First-principles data

Calculations on a nanosheet of monoclinic SnFBr in P21/m, monoclinic (1 ML) with r2SCAN+rVV10 yield a calculated minimum direct energy gap of 3.360 eV.

With HISS, we obtain for a (110) slab of CdSiSb2 (≈9-Å-thick layer, indices in the ordered crystal's lattice basis) a calculated minimum direct energy gap of 1.002 eV.

Calculations on rhombohedral Li4SrBi2(11-20) surface in R-3m, rhombohedral (4.8 Å slab) with HSE12+SOC yield a calculated minimum direct energy gap of 0.920 eV.

With HSE06, we obtain for a (100) slab of PtSnSe (roughly 9 Å in thickness, outermost Sn sites occupied by Si) a calculated minimum direct energy gap of 0.661 eV.

Calculations on orthorhombic YScInN3 in Pmmn, orthorhombic with r2SCAN yield a calculated minimum direct energy gap of 1.630 eV.

Calculations on a nanosheet of triclinic ZrS2Br2 in P-1, triclinic (4L) with LDA (remark: doubtful: the cell may not be fully relaxed) yield a calculated minimum direct energy gap of 1.289 eV.

Calculations on orthorhombic antiperovskite Sr3SiO(001) surface (3.5 Å slab) with HSE06 yield a calculated minimum direct energy gap of 0.444 eV. When bulk Sr3SiO (Pnma) is measured, the band gap is 0.84 eV (powder, diffuse reflectance).

With HSE06, we obtain for trigonal GaBP2(11-20) surface in P3m1, trigonal (5.2 Å slab) a calculated minimum direct energy gap of 0.940 eV.

Calculations on the (100) surface plane of orthorhombic strontium zincate (SrZnO2) in Pna21, orthorhombic (9.4 Å slab) with HSE06 yield a calculated minimum direct energy gap of 3.241 eV. Experiment gives SrZnO2 (Pnma) a band gap of 3.95 eV (nanostructure, optical absorption edge).

With HISS, we obtain for monoclinic ordered PbS0.4Se0.2Te0.4(010) surface in C2/m, monoclinic (8.7 Å slab) a calculated minimum direct energy gap of 1.823 eV.

With PBEsol, we obtain for orthorhombic RbAu2AsS4 in I222, orthorhombic a calculated minimum direct energy gap of 0.933 eV.

Calculations on FrK2H3 in P-3m1 with r2SCAN yield a calculated minimum direct energy gap of 2.774 eV.